Ti4VCN4 [Immm], biaxially strained by -1.6% in the (001) plane by revPBE → density of states within about 0.2 eV of the Fermi energy 0.442 states/eV per atom
ZrN [P6_3/mmc], biaxially strained by +0.75% in the (10-10) plane by GGA-PBE → volume per atom 12.3 Å3/atom [lab value: unstrained ZrN (Fm-3m): volume 11.99 Å³/atom (diffraction)]
Hg2AsF [P-6m2], (0001) plane strained biaxially by +1.5%, remaining dimensions unchanged by GGA-PBE → density of states within about 0.2 eV of the Fermi energy 0.296 states/eV per atom, average Fermi velocity 5.671 10⁵ m/s, ⟨σ_∥⟩ (tension positive) 1.454 GPa
body-centered tetragonal ZnO by PET-OMat-S (machine-learned potential) (remark: without LO-TO splitting) → highest Γ-point phonon frequency 553 cm-1 [lab value: ZnO (P63mc): highest zone-centre phonon 551.7 cm⁻¹ (single crystal, 10 K, inelastic neutron scattering)]
Tl2O, 2D sheet by GGA-PBEsol → electron affinity (EA) 4.12 eV
WMoSi4 [P2], -1% biaxial strain in the (001) plane by GGA-PBEsol → strain energy per atom 4.621 meV atom⁻¹, ⟨σ_∥⟩ (tension positive) -5.513 GPa
YScN2 [I41/amd] by r2SCAN meta-GGA (remark: without LO-TO splitting) → highest Γ-point phonon frequency 495 cm-1
Ti4Cr4CN7 [Amm2] by GGA-PBE → density of states within about 0.4 eV of the Fermi energy 0.382 states/eV per atom, spin polarisation near the Fermi level 6.46 %
NbMoS4 [Cm] by r²SCAN+rVV10 → mean distance between the sulfur site and the 3 closest atoms 2.437 Å
PbSrZr2O6 [P4/mmm] by r2SCAN meta-GGA → mass density 6.645 g/cm3, average nearest-neighbor distance ⟨d_NN⟩ 2.244 Å, length of lattice vector a 4.152 Å, lattice parameter c 8.309 Å, mean distance between the lead site and the 12 closest atoms 2.959 Å
MgCdSe2 [R3m], +1% biaxial strain in the (10-10) plane by LDA (VWN) → calculated minimum direct energy gap 0.928 eV
ordered TiSi0.5Ge0.5 [P2/m], -3.6% [100] uniaxial strain by r2SCAN meta-GGA (remark: without LO-TO splitting) → highest Γ-point phonon frequency 354 cm-1
RhCoPd2 [C2/m] by GGA-PBEsol → volume per atom 13.5 Å3/atom
Sr2Mg2CoF10 [C2/m] by r2SCAN meta-GGA → maximum site-projected spin moment 2.760 Bohr magnetons
ZnS3 [P-4m2] by PET-OMat-S (machine-learned potential) → volume per atom 18.6 Å3/atom
In2AlAs3 [Cc], biaxially strained by -2% in the (010) plane by GGA-PBEsol → hole effective mass (harmonic mean over directions) 0.090 mₑ, strain energy per atom 7.960 meV atom⁻¹, ⟨σ_∥⟩ (tension positive) -2.436 GPa